Computed values

compound, symmetry, system, functional, remark, electron affinity [eV], measured
BiSbSeTe2, P21/m, "sheet, 1 layer", PBE+D3(BJ), -, 4.34, -
wurtzite cadmium sulfide, -, "(101̄0) slab, film thickness 14.3 Å", PBE+D3(BJ), -, 4.53, "CdS (P63mc): electron affinity 4.8 eV (single crystal, photoemission)"
GaAl2PAs2, Imm2, "(010) surface, 6.0 Å film", HSE06@PBE, -, 4.65, -
CaBe₂CS, "P3m1, no. 156", "(112̄0) slab, film thickness 6.9 Å", PBEsol, -, 1.57, -
YAlN₂, "P3m1, no. 156", "(112̄0) slab, film thickness 6.9 Å", PBEsol, -, 2.09, -
bismuth telluroiodide, "P3m1, no. 156", "2D sheet, 1L", PBE+D4, doubtful, 3.91, -
Ga₃As₂Sb, "P3m1, no. 156", "(112̄0) slab, film thickness 4.2 Å", AM05, -, 3.59, -
silica, "C222₁, no. 20", "(110) slab, film thickness 4.4 Å", LDA, -, 3.11, "SiO2 (amorphous): electron affinity 0.9 eV (300 K, approximate)"